rVV10 gives a neutral Se vacancy (next to 3 Hf) in Hf3TiS4Se4 [P-3m1] (periodic cell with 36 atoms) a density of states within about 0.4 eV of the Fermi level of 0.389 states/eV per atom. GW (G0W0@HSE06) gives GeS2 [I-42d] a calculated widest gap near the Fermi level of 4.359 eV and a calculated gap between filled and empty levels of 4.359 eV. In the lab, GeS2 (phase not stated) shows a band gap of 3.4 eV. DFT (PBEsol) gives a (001)-oriented surface of NaErCl4 [P2/c] (10.2 Å thick film) a net moment of 0.50 μB per atom. DFT (PBEsol) predicts that the (100) surface of EuCoO3 [Pnma] (10.6 Å film) (remark: doubtful: the cells may be in different spin or electronic states, so their differences needn't come from the stated change) has a surface energy of 1.03 J/m². optPBE-vdW gives a (110)-oriented surface of AuAlS2 [P2/c] (9.4 Å thick film) (remark: doubtful: it includes the strain energy of another functional's geometry) a surface energy of 0.73 J/m². DFT-LDA predicts that Cu substituting for Ti in baddeleyite TiO2 (sublattice concentration 1/8) has a calculated widest gap near the Fermi level of 1.596 eV and a calculated gap between filled and empty levels of 0.252 eV. Measurements on undoped TiO2 (anatase, I41/amd) find a band gap of 3.2 eV. DFT (PBEsol) predicts that a (001)-oriented surface of rocksalt DySe (11.5 Å thick film) has a density of states within about 0.2 eV of the Fermi level of 3.649 states/eV per atom, a spin polarisation near the Fermi level of -92.84 % and a largest spin moment on one atom of 4.480 μB. HSE12s gives a (110)-oriented surface of V5RhPt4 [P4/mmm] (5.7 Å thick film) a density of states within about 0.2 eV of the Fermi level of 0.780 states/eV per atom.